Computed values

According to r²SCAN, HfN₂Nb (space group P6̄m2, hexagonal) (lattice parameters set to HfZrN₂ values) has a calculated band gap of 0.00 eV. At the PET-OMat-S (machine-learned potential) level, Mn₂O₄Sr (space group C2/c, monoclinic) shows a shear modulus (Hill average) of 38.37 GPa, a Young's modulus (Hill average) of 101.9 GPa, a Poisson's ratio (Hill average) of 0.328, a longitudinal speed of sound in a polycrystal of 5.672 km/s, a transverse speed of sound in a polycrystal of 2.868 km/s and an elastic Debye temperature of 404.1 K. At the HSE06@PBE level, LuO₃Y (space group P3̄m1, trigonal) (biaxial ε∥ = +0.5%, (0001) plane) shows a calculated smallest direct gap of 6.231 eV. According to PBEsol, AgAsBa (space group P6₃/mmc, hexagonal) (biaxial ε∥ = -1.5%, (101̄0) plane) has a volume of 26.4 Å³/atom. Measurements on unstrained AgAsBa (P63/mmc) find a volume of 27.32 Å³/atom (diffraction). According to PBEsol, BaMgO₇Te₂ (space group Ama2, orthorhombic) has a calculated band gap of 2.16 eV. According to GW (G₀W₀@LDA), ZrOTe (space group F-43m) has a calculated smallest direct gap of 1.137 eV. At the RPBE level, Ni₄Pd₃ (space group R3̄m, rhombohedral) (magnetic ordering: ferromagnetic) shows a net moment of 0.50 μB/atom. According to MACE-MPA-0 (machine-learned potential), B2 CoAl (space group Pm-3m) (remark: without LO-TO splitting) has a top optical phonon of 289 cm-1. At the PBEsol level, LiNO₃ (space group R3̄c, rhombohedral) (uniaxially strained by +1.5% along [112̄0]) (remark: without LO-TO splitting) shows a top optical phonon of 1409 cm-1. When unstrained LiNO3 (R-3c) is measured, the highest zone-centre phonon is 1385 cm⁻¹ (single crystal, polarized Raman spectroscopy). At the PBE level, CrFeO3 (space group R-3) (-1.2% uniaxial strain along [0001]) shows a largest spin moment on one atom of 3.764 μB, an energy relative to the unstrained cell of 0.916 meV/atom and a uniaxial stress, positive in tension of -2.193 GPa. According to PBEsol, Mg₃Se₅Zn₂ (space group Immm, orthorhombic) has an elastic Debye temperature of 334.5 K. At the PBEsol level, FeSi-type RuSi (space group P2₁3, cubic) shows a volume of 12.9 Å³/atom. According to PBE, Au₂GaScSe₄ (space group P3̄m1, trigonal) (remark: doubtful) has an elastic constant C44 of 6.12 GPa, a Poisson's ratio (Hill average) of 0.382, a longitudinal speed of sound in a polycrystal of 3.218 km/s, a transverse speed of sound in a polycrystal of 1.407 km/s and an elastic Debye temperature of 160.2 K. At the PBE0 level, AlAs₆Ga₃In₂ (space group P3m1, trigonal) ((0001) biaxial strain, ε∥ = +1%, ε⊥ = 0) shows a calculated band gap of 1.38 eV. According to PBEsol, AgCoCuPd (space group P3m1, trigonal) (biaxial ε∥ = +1.6%, (0001) plane) has a volume of 15.1 Å³/atom. According to r²SCAN, BiP (space group R3m, rhombohedral) has a volume of 26.1 Å³/atom.